DFT results

We ran EAM (force field) on NiFe in R-3m and found that its volume is 11.2 Å3/atom. As measured, NiFe (P4/mmm) has a volume of 11.49 Å³/atom (diffraction). We ran DFT-r2SCAN on In5P2Sb3 in Imm2 and found that its a is 4.455 Å, its unit cell dimension b is 22.23 Å, its c is 6.280 Å, its ρ is 5.348 g/cm3, its mean nearest-neighbor separation is 2.649 Å and its shortest P nearest-neighbour distance is 2.560 Å. We ran revPBE on Co4AgCu3 in I4/mmm (+2.4% uniaxial strain along [001], other dimensions held) and found that its DOS within ~0.2 eV of EF is 0.928 states/eV per atom, its spin polarisation in the vicinity of the Fermi level is -68.01 % and its largest single-site spin moment (m_max) is 1.806 μB. When LuCuNI in P3m1 is calculated with PET-OMat-S (machine-learned potential) (remark: without LO-TO splitting), the ω_max(Γ) is 556 cm-1. We ran DFT-PBEsol on Ba3HfZr2O9 in Cmmm (+3% (001) biaxial strain) and found that its strain energy is 26.89 meV atom⁻¹ and its avg. in-plane stress (+ = tension) is 9.459 GPa. When K2MgMnF6 in C2/m is calculated with DFT-PBE, the volume is 14.4 Å3/atom. When α-tin is calculated with DFT (LDA), the DOS within ~0.2 eV of EF is 0.101 states/eV per atom, the GH is 27.71 GPa, the modulus of elasticity (Hill average) is 69.15 GPa, the single-crystal elastic constant C11 is 72.21 GPa, the single-crystal elastic constant C12 is 32.36 GPa and the single-crystal elastic constant C44 is 34.57 GPa. As measured, it has a C11 of 69 GPa (gray tin, 300 K), a C12 of 29.3 GPa (gray tin) and a C44 of 36.2 GPa (gray tin). As measured, Sn (I41/amd) has a Young's modulus of 50 GPa. As measured, Sn (tetragonal, I41/amd) has a shear modulus of 18.4 GPa. When Ba3AlPO7 in P63mc is calculated with DFT-PBEsol, the CBM effective mass is 0.51 m₀. We ran rev-vdW-DF2 on Ga2PAs in Pmn21 (at the lattice parameters of In2PAs) and found that its calculated energy band gap is 0.00 eV. Experiment gives unstrained Ga2PAs (alloy, F-43m) a band gap of 2.0 eV (300 K). We ran DFT-PBE on CsHgBr3 in Pm-3m (at 0.5 GPa) and found that its a is 5.641 Å, its ρ is 5.303 g/cm3, its mean nearest-neighbor separation is 3.054 Å and its smallest separation between any mercury atom and another atom is 2.820 Å. Measurements on CsHgBr3 (perovskite, Pm-3m) at ambient pressure find a = 5.77 Å. We ran MEAM (force field) on MnNi4Co5 in P3m1 (+1.5% uniaxial strain along [1-100]) and found that its strain energy is 1.805 meV atom⁻¹ and its σ_uniaxial (tensile > 0) is 3.446 GPa. We ran DFT-PBE on NaYbSe2 in R-3m (remark: 4f levels left out) and found that its directional harmonic mean hole mass ⟨1/mh*⟩⁻¹ is 0.394 m₀.